1. Sc3AlB2N6 (space group Cm): PET-MAD-S 1.6 (machine-learned potential) formation energy -1.27 eV/atom
2. lithium metaplumbate (space group Cmc2_1): DFT (PBE) (remark: doubtful: it includes the strain energy of another functional's geometry) formation energy -1.38 eV/atom
3. InBNSb (space group R3m): HSE06 hybrid DFT computed band gap 0.00 eV
4. In4N3Sb (space group P3m1): PET-OMat-S (machine-learned potential) formation energy 0.12 eV/atom
5. TaNb3N4 (space group Pmm2), (001) in-plane biaxial strain of -1%: DFT (PBE) lattice constant a 2.950 Å, lattice constant b 5.525 Å, lattice constant c 5.195 Å, density 10.11 g/cm³, mean distance to the nearest neighbour 2.199 Å, shortest distance from Nb to its first shell of neighbours 2.197 Å
6. MoPt (space group P4/mmm): WC density of states within about 0.2 eV of the Fermi level 0.929 states/eV per atom, mean Fermi velocity 4.372 10⁵ m/s
7. CdMn3Te4 (space group P-3m1), under 3 GPa: optB86b-vdW largest spin moment on one atom 3.883 μB
8. cerussite (lead(II) carbonate), biaxially strained by +2% in the (001) plane, cell otherwise fixed: DFT (PBE) mean electron effective mass 0.68 m_e
9. Sc3TlB (space group Pm-3m), under 6 GPa: r2SCAN meta-GGA volume 19.2 Å³/atom; vs experiment: Sc3TlB (Pm-3m) at ambient pressure: volume 18.47 Å³/atom (diffraction)
10. Al2AsSb (space group P-4m2), -2% [100] uniaxial strain: GW (G₀W₀@PBEsol) computed band gap 1.16 eV
11. wurtzite InP (space group P63mc), at 1 GPa: DFT (PBE) lowest optical phonon at the zone centre (negative if imaginary) 53.03 cm⁻¹
12. CuGeSb2S5 (space group P3m1), (0001) in-plane biaxial strain of +0.5%: rev-vdW-DF2 strain normal to the (0001) plane -0.522 %